Simulation summary

## hexagonal MoAl5 in P6_322
r²SCAN results
lattice parameter a: 4.873 Å
unit-cell edge length c: 8.833 Å
experimental value: a = 4.912, c = 8.86 Å (diffraction)

## orthorhombic Pca2₁ ZrO2, (001) film at +2% biaxial strain
GGA-PBEsol results
remark: not checked against measurements
lattice parameter a: 5.362 Å
b-axis length: 5.152 Å
unit-cell edge c: 5.010 Å

## B3 (zinc blende) Al0.67Sc0.33N substitutionally doped with 4.17 cation% Ti and 4.17 anion% C, stress-free, one quasi-random Al30Sc16Ti2C2N46 cell
r2SCAN+rVV10 results
remark: not checked against measurements
lattice parameter a: 4.548 Å

## BiScO3 (perovskite), stress-free, space group R3c, pseudocubic axes a ≤ b ≤ c
r2SCAN+rVV10 results
lattice parameter a: 4.076 Å
cell length b: 4.076 Å
cell parameter along the c axis: 4.076 Å
V/f.u.: 67.71 Å3

## orthorhombic YIrGe2 in Immm, axes a < b < c
r²SCAN results
lattice parameter a: 4.270 Å
b-axis length: 8.836 Å
unit-cell edge length c: 16.065 Å

## cation-codoped polar orthorhombic HfO2 containing Al (6.25% of cation sites) and V (6.25% of cation sites), stress-free, one quasi-random Hf28Al2V2O64 cell
LDA results
remark: not checked against measurements
lattice parameter a: 5.182 Å
b-axis length: 4.922 Å
unit-cell edge c: 4.970 Å

## tetragonal silver(II) oxide in P4_2/mmc
r²SCAN results
lattice parameter a: 3.234 Å
unit-cell edge length c: 5.547 Å

## layered hexagonal (held flat) AlN with In on 33.3% of the cation sites, clamped to the wurtzite phase's (0001) plane at -1% biaxial strain, one quasi-random Al32In16N48 cell
GGA-PBEsol results
remark: not checked against measurements
lattice parameter a: 3.214 Å
unit-cell edge c: 5.057 Å